Calculated properties

formula; space group; case; functional; remark; volume per atom [Å3/atom]; measured
wurtzite GaN; P63mc; +1.5% biaxial strain in the (0001) plane; GFN1-xTB (tight binding); -; 13.3; unstrained GaN (P63mc): volume 11.52 Å³/atom (diffraction)
intermetallic Nd3MnPt5; R-3; -; PBE; -; 21.1; -
ordered Sn0.0625Si0.25Ge0.6875; Pm; -1% biaxial strain in the (010) plane; MACE-MPA-0 (machine-learned potential); -; 23.0; -
ordered Sn0.5Ge0.25Si0.25O2; I-4; -; PBE; -; 10.6; -
intermetallic BiSn; Fm-3m; -; PET-OMAD-S (machine-learned potential); -; 30.6; -
Li4NiHg2Sn; R3m; -; PBEsol; -; 16.1; -
BaSrCa2Ti4O12; I4/mmm; +1% biaxial strain in the (001) plane; CHGNet 0.3.0 (machine-learned potential); -; 12.4; -
MnS; P63/mmc; -1.2% uniaxial strain along [0001]; PET-OMat-S (machine-learned potential); -; 14.9; unstrained MnS (F-43m): volume 21.95 Å³/atom (diffraction)
Hf5ZrN6 (hafnium zirconium nitride); P-6m2; -3.6% biaxial strain in the (11-20) plane; PBE; -; 11.2; -
δ-WN; -; -; r2SCAN; -; 10.2; volume 10.23 Å³/atom (diffraction)
tetradymite-type Sb2SeTe2; -; -; LDA; -; 29.5; volume 30.32 Å³/atom (302 K, diffraction)
CuPt-ordered InP0.5As0.5; -; +2% biaxial strain in the (0001) plane; PBE; -; 28.8; -
Zn3P2; Ia-3; at 10 GPa; PBEsol; -; 16.2; Zn3P2 (P42/nmc) at ambient pressure: volume 18.59 Å³/atom (diffraction)
ordered ZnS0.625Se0.375; P3m1; -2% biaxial strain in the (0001) plane; PET-MAD-S 1.6 (machine-learned potential); -; 20.2; -
SrTiO3 (strontium titanium oxide); R3m; -; PBEsol; -; 11.8; SrTiO3 (Pm-3m): volume 11.91 Å³/atom (diffraction)
ordered Ga0.75Al0.25P0.875As0.125; P3m1; +2.25% biaxial strain in the (0001) plane; PET-OMat-S (machine-learned potential); -; 22.0; -
TiNiGe2 (titanium nickel germanide); Pmn21; -; SevenNet-0 (machine-learned potential); doubtful: it relaxed to a cell whose proportions differ from the given one's by over 8%; 14.8; -
Zr4Al2CO; P312; -; MACE-MPA-0 (machine-learned potential); -; 16.8; -
4H-ZnS; P63mc; started as P63mc (form 1); r2SCAN+D3(BJ); -; 19.3; volume 19.81 Å³/atom (4-layer polytype, diffraction)
Ruddlesden-Popper Ba2ZrO4; I4/mmm; -; PBE; -; 17.3; volume 17.16 Å³/atom (diffraction)
ordered Sn0.125Si0.375Ge0.5; P-43m; -1.5% biaxial strain in the (111) plane; GFN1-xTB (tight binding); -; 23.6; -
TaWC2 (tantalum tungsten carbide); C2/m; -2.25% biaxial strain in the (001) plane; LDA; -; 10.2; -
ordered W0.75Mo0.25O3; Pmm2; -; r2SCAN; -; 14.0; -
Cd3SeTe2; P-3m1; -; PET-MAD-S 1.6 (machine-learned potential); -; 26.4; -
ZrSe2; P42/nmc; -; PW91; -; 24.2; -
TiSi5C6; P3m1; -; PET-OMAD-S (machine-learned potential); -; 10.8; -
TiPt2NiSi4 (titanium platinum nickel silicide); Pm; +1% biaxial strain in the (010) plane; PBE; -; 14.9; -
TiO2 (titanium oxide); P3221; -; MACE-MPA-0 (machine-learned potential); -; 19.7; TiO2 (P42/mnm): volume 10.41 Å³/atom (diffraction)
ScCl (scandium chloride); R-3m; -; rev-vdW-DF2; -; 22.9; -
TiNiSi4 (titanium nickel silicide); P4/mmm; -; MACE-MPA-0 (machine-learned potential); -; 14.9; -
Sc2TaNbO8; P2; -2.4% uniaxial strain along [100]; PBEsol; -; 11.5; -
WPO5; Pnma; -; PET-MAD-S 1.6 (machine-learned potential); -; 14.1; WPO5 (Pna21): volume 13.67 Å³/atom (diffraction)